Computed values

When TaW5Cr [Fmm2] is calculated with r2SCAN, the ρ is 17.54 g/cm^3, the mean nearest-neighbour distance is 2.668 angstrom, the lattice parameter along the a axis is 3.154 angstrom, the b-axis lattice constant is 4.476 angstrom, the lattice parameter c is 30.91 angstrom and the average distance from the Cr site to its 8 nearest neighbors is 2.658 angstrom. Experiment gives Mn (I-43m) a volume of 12.21 Å³/atom (298 K, diffraction). When elemental manganese [P6_3/mmc] is calculated with PBEsol, the V/N is 10.3 Å³ per atom. As measured, Mn3Sn (P63/mmc) has a volume of 15.77 Å³/atom (diffraction). When Mn3Sn [Pm-3n] is calculated with r2SCAN (remark: not the ground state), the V/N is 16.9 Å³ per atom. When Cs2SrSe2O8 [R-3m] is calculated with LDA (remark: doubtful: it includes the strain energy of another functional's geometry), the ΔH_f is -1.79 eV per atom. When Ti2MoPd [P4/mmm] is calculated with HSE06, the minimum optical phonon frequency ω_min at the Γ point (imaginary modes negative) is 94.53 cm⁻¹. We ran r2SCAN on Be2Zn3S3Te2 [R3m] (shear strain of +5.4% between the [0001] and [1-100] directions) and found that its average electron effective mass is 0.24 m_e. When Nb2Co3NiSi6 [R3m] is calculated with mBEEF (remark: doubtful: it includes the strain energy of another functional's geometry), the ΔH_f is -0.29 eV per atom. We ran PBEsol on ScZrP2 [P4/mmm] and found that its V/N is 17.9 Å³ per atom. We ran CHGNet 0.3.0 (machine-learned potential) on NiPt [Pmma] (P = 6 GPa) and found that its V/N is 13.0 Å³ per atom. In the lab, PdCl2 (Pnnm) shows a volume of 23.33 Å³/atom (diffraction). When γ-palladous chloride [P2_1/c] is calculated with rVV10, the V/N is 22.5 Å³ per atom. When In2CoNiBi2 [R3m] is calculated with PBEsol+DMFT, the calculated energy gap is 0.00 eV. We ran WC on CdMoF6 [R-3] (+1.6% biaxial strain in the (0001) plane, other dimensions held) and found that its calculated energy gap is 0.00 eV. We ran LDA on Pt2Al3 [P6_3/mmc] (P = 6 GPa) and found that its V/N is 16.0 Å³ per atom. When germanium [C2/m] is calculated with HSE06, the calculated direct band gap is 0.841 eV. When Ba2IrPdO6 [Fm-3m] (at the lattice parameters of Ba2IrNiO6) is calculated with LDA, the calculated energy gap is 0.00 eV. When TlPbGeO3F [P-6m2] is calculated with SCAN0, the calculated direct band gap is 4.895 eV. Experiment gives YbRu3B2 (P6/mmm) a volume of 12.89 Å³/atom (diffraction). We ran PET-OMat-S (machine-learned potential) on YbRu3B2 [P6/mmm] and found that its V/N is 13.1 Å³ per atom. We ran r2SCAN on Ca3NbAu4 [P4/mmm] and found that its c33 is 111.4 GPa, its c44 is 23.93 GPa and its polycrystalline Poisson's ratio ν (Hill average) is 0.380. When 2H-gallium monosulfide (shear strain of +2.25% between the [11-20] and [1-100] directions) is calculated with rev-vdW-DF2, the orientationally averaged effective hole mass (harmonic average) is 0.379 m_e, the strain-induced change in total energy is 1.413 meV atom⁻¹ and the shear stress component is 0.936 GPa. We ran r2SCAN on Fe6SnSi [P4/mmm] (+3.6% uniaxial strain along [110]) and found that its density of electronic states g(E) within roughly 0.2 eV on either side of the Fermi level is 0.740 states/eV per atom, its spin polarization near E_F is -50.36 % and its highest spin magnetic moment among all atomic sites is 2.736 μ_B. When HgSnGaF6 [P3] is calculated with rev-vdW-DF2, the ΔH_f is -2.13 eV per atom. We ran PBEsol+SOC on EuMnAlIn2 [P4/mmm] and found that its density of electronic states g(E) within roughly 0.2 eV on either side of the Fermi level is 1.018 states/eV per atom, its highest spin magnetic moment among all atomic sites is 6.583 μ_B and its maximum absolute m_orb over all atomic sites is 0.233 μ_B. When Ca2In [Cmc2_1] is calculated with MACE-MPA-0 (machine-learned potential) (remark: doubtful: it relaxed to a cell whose proportions differ from the given one's by over 8%), the ΔH_f is -0.27 eV per atom. We ran HSE06+D3(BJ) on C11H17NO3 [P1] (remark: doubtful) and found that its orientationally averaged effective hole mass (harmonic average) is 5.971 m_e. When unstrained TiO2 (anatase, I41/amd) is measured, the electron mass is 1 m_e (single crystal). When ramsdellite TiO2 [Pnma] (+3% uniaxial strain along [010]) is calculated with HSE06, the average electron effective mass is 2.55 m_e. We ran PET-OMat-S (machine-learned potential) on Pb2MgCdSn2Se6 [C2] ((010) in-plane biaxial strain of -0.5%) and found that its strain-induced change in total energy is 0.340 meV atom⁻¹ and its mean biaxial stress (tension positive) is -0.410 GPa. We ran BEEF-vdW on Cu2TiSeTe2 [Cmc21] and found that its ΔH_f is -0.38 eV per atom. When BaAg2HfSe4 [I222] is calculated with PET-OMAD-S (machine-learned potential), the ΔH_f is -0.97 eV per atom. We ran r2SCAN on BaV4O6 [P4/mmm] (at the lattice parameters of BaNb4O6) (remark: doubtful) and found that its magnetic moment per atom is 0.06 μB per atom. When Ag12Zn3Sn [P4/mmm] is calculated with PET-OMAD-S (machine-learned potential), the bulk elastic modulus is 105 GPa. We ran BEEF-vdW on La3LuCo4Sn2 [Amm2] (P = 4.5 GPa) and found that its density of electronic states g(E) within roughly 0.2 eV on either side of the Fermi level is 0.908 states/eV per atom, its spin polarization near E_F is -17.17 % and its highest spin magnetic moment among all atomic sites is 0.638 μ_B. When θ-Al2Cu [I4/mcm] (-1.2% biaxial strain in the (100) plane) is calculated with HSE06, the density of electronic states g(E) within roughly 0.2 eV on either side of the Fermi level is 0.280 states/eV per atom, the strain-induced change in total energy is 3.061 meV atom⁻¹ and the mean biaxial stress (tension positive) is -2.975 GPa.